K2Cu(CO3)2 (Fdd2): calculated and measured properties

Volume
- expt.: 14.11 Å³/atom (diffraction)
- calculated, r²SCAN: 13.99 Å³/atom
- calculated, r2SCAN+rVV10: 13.55 Å³/atom
- calculated, CHGNet 0.3.0 (machine-learned potential): 15.02 Å³/atom
- calculated, HSE06: 14.5 Å³/atom
- calculated, r2SCAN+U: 14.01 Å³/atom
- calculated, PBEsol: 14.07 Å³/atom
- calculated, r2SCAN+D3(BJ): 13.65 Å³/atom

Density
- expt.: 2.79 g/cm³ (single crystal)
- calculated, r2SCAN+U: 2.82 g/cm³
- calculated, r2SCAN+rVV10: 2.92 g/cm³
- calculated, r²SCAN: 2.82 g/cm³